Simulation summary

Al$_{4}$Ni$_{3}$Ru$_{2}$W (P4mm, #99); HSE12; average DOS within approximately ±0.2 eV of the Fermi level: 0.309 states/eV per atom
Cr4CoRh (F-43m); DFT-PBEsol; Poisson's ratio from the Hill-averaged bulk and shear moduli: 0.310; polycrystalline longitudinal sound velocity: 6.857 km/s; transverse wave speed c$_{T}$ in a polycrystalline solid: 3.601 km/s; Debye temperature (elastic): 530.6 K
Ag2HgSiSe3Te (Cm), -0.75% biaxial strain in the (010) plane; DFT-PBEsol; elastic strain energy: 0.685 meV/atom; average of the two in-plane principal stresses (tension taken as positive): -0.543 GPa
Ni$_{2}$IrSi$_{4}$ (R$\bar{3}$m, #166); hybrid DFT (HSE06) (remark: without LO-TO splitting); highest optical phonon frequency at Γ: 393 cm^-1
PtPd3Ni2Si3 (Amm2), -0.75% biaxial strain in the (001) plane; DFT-PBEsol; average DOS within approximately ±0.2 eV of the Fermi level: 0.230 states/eV per atom; elastic strain energy: 1.147 meV/atom; average of the two in-plane principal stresses (tension taken as positive): -1.800 GPa
aluminum titanate (Pnnm, #58), +1% isotropic strain within the (010) plane; PET-MAD-S 1.6 (machine-learned potential); mean atomic volume: 11.9 Å^3/atom
ZnCd$_{2}$Mg$_{3}$S$_{6}$ (P3m1, #156); MACE-MPA-0+D3(BJ) (machine-learned potential); formation enthalpy: -1.11 eV atom⁻¹
Al$_{2}$In$_{3}$P$_{3}$As$_{2}$ (R3m, #160); DFT-PBEsol; electron effective mass: 0.07 m₀
HgCd$_{4}$Se$_{2}$Te$_{3}$ (R3m, #160), at 2 GPa; hybrid DFT (HSE06); unit cell dimension a: 4.463 angstrom; cell parameter along the c axis: 54.65 angstrom; calculated density: 6.293 g/cm³; mean nearest-neighbour distance: 2.700 angstrom; min. Se–1NN distance: 2.630 angstrom; maximum distance from Se to its first-shell neighbors: 2.682 angstrom
NiPdNa$_{2}$H$_{6}$ (P$\bar{3}$m1, #164); DFT-PBEsol (remark: doubtful); Poisson's ratio from the Hill-averaged bulk and shear moduli: 0.300
VMnInF$_{6}$ (P312, #149), uniaxially strained by -1.2% along [11$\bar{2}$0]; DFT-PBEsol; mean atomic volume: 16.4 Å^3/atom
Ba2TaPt4Si3 (P-4m2); PET-OMat-S (machine-learned potential); lowest zone-center optical phonon frequency (negative if imaginary): 33.96 cm^-1
CdLaPTe (R$\bar{3}$m, #166); DFT (r2SCAN); calculated density: 5.469 g/cm³; mean nearest-neighbour distance: 2.893 angstrom; unit cell dimension a: 4.467 angstrom; cell parameter along the c axis: 43.22 angstrom; average distance from the Te site to its 4 nearest neighbors: 3.415 angstrom
PtCoLaSi$_{2}$ (P4/nmm, #129); r²SCAN+rVV10; mean atomic volume: 17.1 Å^3/atom
CdSb$_{2}$ (P$\bar{3}$m1, #164); hybrid DFT (HSE06); calculated VBM–CBM gap: 0.00 eV
SnSrBaO$_{4}$ (Cmcm, #63); MACE-MPA-0 (machine-learned potential); G$_{VRH}$: 39.56 GPa; Young's modulus E in the Hill approximation: 105.1 GPa; Poisson's ratio from the Hill-averaged bulk and shear moduli: 0.329; polycrystalline longitudinal sound velocity: 5.096 km/s; transverse wave speed c$_{T}$ in a polycrystalline solid: 2.574 km/s; Debye temperature (elastic): 339.6 K
Mg7Se5Te2 (R3m); PET-OMAD-S (machine-learned potential); lowest zone-center optical phonon frequency (negative if imaginary): 20.08 cm^-1
hydrogen bromide (I4mm, #107); GW (G0W0@PBE); calculated E$_{g}$ (direct): 7.070 eV
mercury chromite (I4$_{1}$/amd, #141); DFT-PBEsol (remark: doubtful: the gap is so narrow that the bands may be inverted); hole effective mass (harmonic mean over directions): 2.659 m₀
CrV$_{6}$Ge (P3, #143); PET-OMat-S (machine-learned potential); mean atomic volume: 13.3 Å^3/atom
Zn$_{2}$MgO$_{3}$ (I$\bar{4}$m2, #119), +2% isotropic strain within the (110) plane; HSE06@PBE; calculated E$_{g}$ (direct): 3.130 eV; vs experiment: Zn2MgO3 (alloy, P63mc): band gap 3.99 eV (film, optical transmission)
KCuMnCl6 (P312); DFT (LDA); largest atomic spin magnetic moment: 3.431 Bohr magnetons
HgAg$_{2}$SiSTe$_{3}$ (Cm, #8); DFT-PBEsol; formation enthalpy: -0.13 eV atom⁻¹
Si$_{6}$H$_{16}$O$_{4}$P$_{2}$ (P$\bar{1}$, #2); SevenNet-l3i5+D3(BJ) (machine-learned potential); mean atomic volume: 12.0 Å^3/atom
FeNb$_{3}$Y$_{2}$Ge$_{4}$ (C222, #21); PET-OMat-S (machine-learned potential); mean atomic volume: 19.2 Å^3/atom
Bi$_{2}$Ca$_{4}$O (I4/mmm, #139); SevenNet-0 (machine-learned potential); formation enthalpy: -1.53 eV atom⁻¹
NiV$_{5}$Nb$_{6}$ (Immm, #71); DFT (r2SCAN); calculated density: 7.798 g/cm³; mean nearest-neighbour distance: 2.652 angstrom; unit cell dimension a: 4.564 angstrom; b-axis lattice constant: 6.283 angstrom; cell parameter along the c axis: 12.94 angstrom; average distance from the V site to the atoms in its nearest-neighbour shell: 2.817 angstrom
orthorhombic-I hafnium oxide, uniaxially strained by +1% along [100]; DFT (r2SCAN); unit cell dimension a: 5.090 angstrom; b-axis lattice constant: 9.943 angstrom; cell parameter along the c axis: 5.196 angstrom; calculated density: 10.63 g/cm³; mean nearest-neighbour distance: 2.070 angstrom; min. Hf–1NN distance: 2.035 angstrom; vs experiment: HfO2 (Pbca): a = 5.06, b = 10.017, c = 5.228 Å (diffraction, on the paper's own axes); unstrained HfO2 (phase not stated): density 10.2 g/cm³
C$_{16}$H$_{11}$N$_{3}$ (P$\bar{1}$, #2), at 3 GPa; SCC-DFTB+LJ (tight binding); calculated E$_{g}$ (direct): 2.241 eV
Ge$_{2}$SnSiO$_{8}$ (Pmmm, #47); DFT-PBEsol; hole effective mass (harmonic mean over directions): 1.430 m₀
Pd$_{2}$PtCoSi$_{5}$ (P3m1, #156); OFR2; average DOS within approximately ±0.2 eV of the Fermi level: 0.372 states/eV per atom
GaNi$_{2}$Mg (P4$_{2}$/mmc, #131); r²SCAN+rVV10; mean atomic volume: 12.6 Å^3/atom